Calculated properties

* Mg3VO4 in No. 13, -2.4% biaxial strain in the (100) plane: r2SCAN+rVV10 largest spin moment on one atom 2.224 μB, energy relative to the unstrained cell 13.37 meV/atom, mean in-plane stress, positive in tension -9.869 GPa
* Ta3Nb3Ru2 in No. 107: PET-OMAD-S (machine-learned potential) volume 17 Å³ per atom
* Sc2ZrAgCu2Al3 in No. 38: PET-OMat-S (machine-learned potential) lowest optical phonon at the zone centre (negative if imaginary) 114.9 cm⁻¹
* CdSiPBi in No. 24: CAM-B3LYP calculated band gap 2.7 eV
* ZnAlAsS in No. 160, -3.6% biaxial strain in the (0001) plane: MACE-MPA-0 (machine-learned potential) energy relative to the unstrained cell 26.47 meV/atom, mean in-plane stress, positive in tension -5.601 GPa
* AlSn3Cu2 in No. 42, -3.6% uniaxial strain along [010], other dimensions held: BEEF-vdW density of states within about 0.2 eV of the Fermi level 0.377 states/eV per atom, energy relative to the unstrained cell 9.106 meV/atom, uniaxial stress, positive in tension -4.127 GPa
* 6H-silicon carbide, at 2.5 GPa: r²SCAN (remark: without LO-TO splitting) highest zone-center phonon 965 cm⁻¹; vs measured: SiC (3-layer polytype, F-43m) at ambient pressure: highest zone-centre phonon = 795 cm⁻¹ (Raman)
* Sr3S2Se in No. 164: PET-OMAD-S (machine-learned potential) formation energy -2.2 eV per atom